DFT results

Crystal & Symmetry & System & observed & Theory & Remark & Computed electronic band gap [eV] \\
\hline
rhombohedral SnSb2S2Te2 & No. 160 & nanosheet, 1 layer & - & HSE06 & - & 0.6 \\
L11 NiCu & - & - & - & revPBE & - & 0.0 \\
tetragonal Bi2O2Se & No. 139 & - & - & PBE0@PBE & - & 1.8 \\
AlN & F-43m & (110) surface, 6.2 Å film & bulk AlN (zincblende, F-43m): band gap 5.34 eV & HSE06@PBE & - & 3.8 \\
orthorhombic ordered HfTi2Si0.5Ge0.5O8 & No. 23 & - & - & PBE & - & 2.3 \\
Li2AgSn2 intermetallic & - & (001) surface slab, about 10 Å thick (on the ordered crystal's own axes), with Zn for the outermost Li & - & PBE & - & 0.0 \\
monoclinic scandium yttrium gallium nitride Sc8YGaN10 & No. 10 & - & - & HSE06 & - & 1.1 \\
MgZnSSe & R3m & (11-20) surface, 4.0 Å film & - & HSE06@PBE & - & 4.0 \\
Al2InGa3Sb6 & P31m & - & - & HSE06 & - & 0.7 \\
cubic BAs(110) surface & - & 11.8 Å film & BAs (cubic, F-43m): band gap 2.1 eV (single crystal, (110) face, approximate, interior of cleaved surface, p-type, possible tip-induced band bending, scanning tunnelling spectroscopy) & PBEsol & doubtful: the gap is so narrow that the bands may be crossed or inverted & 0.1 \\
beta-HgS(110) surface & No. 216 & 16.6 Å film & HgS (F-43m): optical gap 0.54 eV (film, absorption edge from transmission and reflection) & LAK & - & 0.7 \\
MoPt2-type VNi2(001) surface & - & 11.4 Å film & - & PW91 & - & 0.0 \\
trigonal ordered Cd0.5Zn0.5S(11-20) surface & No. 156 & 3.9 Å film & - & RPBE & - & 3.0 \\
wurtzite MgTe & P63mc & - & band gap 3.49 eV (β, wurtzite, direct) & r2SCAN+D3(BJ)-ATM & - & 3.2 \\
tetragonal tin selenide SnSe2(110) surface & No. 122 & 13.4 Å film & bulk SnSe2 (1T layered hexagonal (trigonal), P-3m1): band gap 1.21 eV (77.6 K, scanning tunneling spectroscopy) & HSE06@PBE & - & 2.1 \\
tetragonal LaY7O8H8 & No. 99 & - & - & LDA & - & 1.8 \\
orthorhombic KMg2Zn2AsO3 & No. 38 & - & - & LDA & - & 0.4 \\
orthorhombic tantalum titanium carbide Ta2TiC3(001) surface & No. 71 & 9.4 Å film & - & PBEsol & - & 0.0 \\
hexagonal titanium oxide TiO(11-20) surface & No. 187 & 4.2 Å film & - & PBEsol+U & - & 0.0 \\
fluorite CdF2(110) surface & - & 9.5 Å film & bulk CdF2 (Fm-3m): band gap 8.0 eV (approximate value) & PBE0@PBE & - & 5.8 \\
Si-II(001) surface & - & 8.6 Å film & bulk Si (diamond-type): band gap 1.1 eV (indirect) & LDA & - & 0.0 \\
Bi3SbS2Te4 & Cm & - & - & PBEsol & - & 0.3 \\
marcasite-type OsP2 & - & - & band gap 1.13 eV (powder, 298 K, diffuse reflectance) & r2SCAN & - & 0.9 \\
trigonal lanthanum yttrium oxide LaYO3(11-20) surface & No. 156 & 7.6 Å film & - & HSE06@PBE & - & 4.3 \\
monoclinic indium aluminum nitride In2AlN3 & No. 8 & - & - & HSE06@PBE & - & 1.6 \\
orthorhombic Hf2VCN2 & No. 44 & - & - & PBEsol & not the ground state; doubtful & 0.0 \\
Al2AsSb & P3m1 & (11-20) surface, 6.3 Å film & - & HSE06@PBE & - & 1.1 \\
Al4C2Si & - & (11-20) surface slab, about 7 Å thick (on the ordered crystal's own axes) & - & PBEsol & - & 0.3 \\
tetragonal lanthanum ruthenium arsenide LaRu2As2(100) surface & No. 139 & 6.3 Å film & bulk LaRu2As2 (I4/mmm): band gap 0 eV (a metal, no gap) & r2SCAN & - & 0.0 \\
rhombohedral BiSbSeTe2 & No. 160 & nanosheet, 1 layer & - & HSE06 & - & 1.1 \\
4H-ZnS(11-20) surface & No. 186 & 7.6 Å film & bulk ZnS (4H, P63mc): band gap 3.85 eV & PBEsol & - & 2.6 \\
trigonal gallium aluminum nitride Ga2AlN3 & No. 156 & - & Ga2AlN3 (alloy, P63mc): band gap 4.09 eV (film, photoluminescence peak) & HSE06@PBE & - & 3.6 \\